DFT results

orthorhombic OsB2 (Pmmn) was studied in PET-OMat-S (machine-learned potential), where its average volume per atom equals 9.3 Å^3/atom. When it is measured, the volume is 9.18 Å³/atom (diffraction).

Within r2SCAN meta-GGA, spinel Hf$_3$N$_4$ is found to have a minimum optical phonon frequency ω$_{min}$ at the Γ point (imaginary modes negative) of 64.51 cm^-1.

trigonal LaAgOSe (P3m1) was studied in HSE06 hybrid DFT, where its calculated direct gap E$_g$,dir equals 0.935 eV.

SnSi4 (Cm) was studied in DFT (PBE), where its a equals 13.35 Å, its unit-cell parameter b equals 4.025 Å, its lattice parameter c equals 9.854 Å, its calculated density equals 3.325 g/cm^3, its average nearest-neighbor distance equals 2.409 Å and its angle between the a and c axes of the conventional cell equals 119.4 degrees.

Within r2SCAN meta-GGA, monoclinic Co$_2$Pt$_5$NiSi$_8$ (Cm) is found to have a density of states N(E) averaged over approximately E$_F$ ± 0.4 eV of 0.240 states/eV per atom.

Within PET-OMat-S (machine-learned potential), hexagonal Au$_2$AlSn (P-6m2) (-1.5% axial strain in the [0001] direction) (remark: without LO-TO splitting) is found to have a highest-frequency Γ mode without LO–TO splitting of 181 cm^-1.

monoclinic Ca$_3$MnRhO$_6$ (C2/c) was studied in r2SCAN meta-GGA, where its net magnetic moment μ equals 0.00 Bohr magnetons per atom.

Within DFT (PBEsol), trigonal Ga$_2$AlN$_2$As (P3m1) is found to have a density of states N(E) averaged over approximately E$_F$ ± 0.2 eV of 0.160 states/eV per atom.

Within DFT (PBEsol), trigonal Co$_3$NiSiPb (P3m1) (uniaxially strained by -1.5% along [0001], zero transverse strain) (remark: doubtful) is found to have a net magnetic moment μ of 0.31 Bohr magnetons per atom.

Within WC, cubic IrAu (Pm-3m) (remark: doubtful) is found to have an average band velocity magnitude at E$_F$ of 3.604 10⁵ m/s.

tetragonal ordered Si$_{0.5}$Ge$_{0.25}$Sn$_{0.25}$ (P-4m2) ((001)-plane biaxial strain: +2.4%) was studied in GFN1-xTB (tight binding) (remark: without LO-TO splitting), where its highest-frequency Γ mode without LO–TO splitting equals 345 cm^-1.

Within r2SCAN meta-GGA, trigonal MnCo$_2$ (P-3m1) (uniaxially strained by +2% along [1-100], zero transverse strain) is found to have a density of states N(E) averaged over approximately E$_F$ ± 0.2 eV of 1.546 states/eV per atom and an average band velocity magnitude at E$_F$ of 2.853 10⁵ m/s.

Within rev-vdW-DF2, Sn4S3Se4Te (P3m1) (+3% uniaxial strain along [0001], other dimensions held) is found to have a density of states N(E) averaged over approximately E$_F$ ± 0.4 eV of 0.191 states/eV per atom, an energy difference ΔE with respect to the unstrained lattice of 1.709 meV/atom and an applied uniaxial stress (σ > 0 for tension) of 0.705 GPa.

hcp Pt (P63/mmc) was studied in EAM (force field), where its average volume per atom equals 15.2 Å^3/atom. Measurements on Pt (Fm-3m) find a volume of 15.09 Å³/atom (diffraction).

Ca2ZrTiO6 (R3m) was studied in rigid-ion Morse (force field) (remark: doubtful), where its average volume per atom equals 12.6 Å^3/atom.

Within DFT (PBEsol), CuGaO2 (R3m) (+1.5% biaxial strain in the (0001) plane) is found to have a density of states N(E) averaged over approximately E$_F$ ± 0.2 eV of 0.356 states/eV per atom, an average band velocity magnitude at E$_F$ of 1.909 10⁵ m/s, an energy difference ΔE with respect to the unstrained lattice of 3.746 meV/atom and an average of the two in-plane principal stresses (tension taken as positive) of 3.679 GPa.

Within DFT (PBEsol), orthorhombic GeTeO$_4$ (Cmmm) is found to have a compression modulus of 186 GPa.

Fe4TeSO12 (Cmmm) was studied in HSEsol, where its largest atomic spin magnetic moment equals 3.382 μB.

Within DFT (PBE), tetragonal Au$_4$MnO$_4$ (I-42m) (uniaxially strained by +1.5% along [001], zero transverse strain) is found to have a net magnetic moment μ of 0.08 Bohr magnetons per atom.

Within HSE06 hybrid DFT, a 2D slab of VBr$_3$ is found to have a CBM depth below vacuum of 4.91 eV.

rhombohedral HfTaV$_4$ (R-3m) was studied in DFT (PBE), where its average volume per atom equals 15.8 Å^3/atom.

Within DFT-LDA, Fe3Pt4Ni5 (Pmmm) (-1.2% uniaxial strain along [001]) is found to have a calculated energy gap of 0.00 eV.

Within MS2, MgAuGa (P-62m) (-2% biaxial strain in the (11-20) plane) is found to have a density of states N(E) averaged over approximately E$_F$ ± 0.2 eV of 0.282 states/eV per atom.

tetragonal MgZrO$_3$ (P4mm) was studied in SCAN, where its formation energy equals -3.11 eV atom⁻¹.

RbLiNb2O6 (R3) was studied in DFT (PBEsol) (remark: doubtful: it includes the strain energy of another functional's geometry), where its formation energy equals -2.58 eV atom⁻¹.

L12 ScPt3 (Pm-3m) (on the lattice of TiPt3) was studied in DFT (PBE), where its average nearest-neighbor distance equals 2.791 Å and its average of the 12 shortest interatomic distances from the Sc site equals 2.791 Å.

monoclinic InAlSe$_3$ (Cm) was studied in PBE+D3(BJ), where its formation energy equals -0.62 eV atom⁻¹.

Within PET-OMat-S (machine-learned potential), TlGaTe2 (R-3m) is found to have a compression modulus of 30 GPa.

orthorhombic KSc$_2$CrF$_{10}$ (Pmma) was studied in r2SCAN meta-GGA, where its net magnetic moment μ equals 0.00 Bohr magnetons per atom.

Within DFT (PBEsol), cubic TaC (Fm-3m) (using the VC cell parameters) is found to have an average nearest-neighbor distance of 2.062 Å and an average of the 6 shortest interatomic distances from the Ta site of 2.062 Å.

tetragonal TiO$_2$ (P4$_2$nm) was studied in PBEsol+U, where its average volume per atom equals 10.6 Å^3/atom. Experimentally, TiO2 (P42/mnm) has a volume of 10.41 Å³/atom (diffraction).

Within HSE06@PBE, Sr2AgInO4 (P4/mmm) is found to have a calculated energy gap of 2.43 eV.